Fe3(PO4)2 (P21/c): calculated and measured properties

Volume
- experiment: 11.57 Å³/atom (diffraction)
- calculated, r2SCAN+U: 13.36 Å³/atom